- KYTe2O6 [Pnma, #62], at the r2SCAN geometry: r2SCAN0 theoretical minimum direct energy gap 5.19 eV
- KI [Fm-3m], on the r2SCAN+rVV10 structure: DD-RSH-CAM with spin-orbit coupling theoretical minimum direct energy gap 6.39 eV [observed: band gap = 6.2 eV (rocksalt)]
- Li2WO3(TeO3) [P21/c], on the r2SCAN structure: G0W0@r2SCAN, plus r2SCAN's shift by spin-orbit coupling theoretical minimum direct energy gap 5.69 eV
- hexaindium heptasulfide (In6S7) [P21/m, #11], at the r2SCAN geometry: G0W0@r2SCAN, plus r2SCAN's shift by spin-orbit coupling theoretical minimum direct energy gap 1.07 eV [observed: band gap = 0.64 eV (single crystal, electrical conductivity and Hall coefficient against temperature)]
- orthorhombic elemental iodine, using the r2SCAN-rVV10 relaxed structure: LC-ωPBE theoretical minimum direct energy gap 6.74 eV [observed: band gap = 1.25 eV (bulk crystalline iodine)]
- α-bismuth(III) telluride, using the r2SCAN-rVV10 relaxed structure: G0W0@r2SCAN theoretical minimum direct energy gap 0.91 eV [observed: smallest direct gap = 0.18 eV]
- sodium tetrahydroborate (NaBH4) [P42/nmc, #137]: HSE06+D3 theoretical minimum direct energy gap 7.64 eV
- Ta2Mn3O8 [I41/a, #88], DFT+U geometry obtained with the r2SCAN functional: PBE0 theoretical minimum direct energy gap 4.64 eV
- Ba2GaSe4 [P21/c]: RPBE theoretical minimum direct energy gap 1.27 eV [observed: band gap = 1.63 eV (UV/vis/NIR diffuse reflectance)]
- ilmenite NiTiO3 [R-3], on the r2SCAN+U structure: LC-ωPBE theoretical minimum direct energy gap 9.57 eV
- ZnEu2Ge2OS6 [P-421m, #113]: HSE06+D3 theoretical minimum direct energy gap 1.98 eV [observed: band gap = 2.35 eV (powder, diffuse reflectance)]
- cadmium monoantimonide (CdSb) [Pbca, #61], using the r2SCAN-rVV10 relaxed structure: TASK theoretical minimum direct energy gap 0.85 eV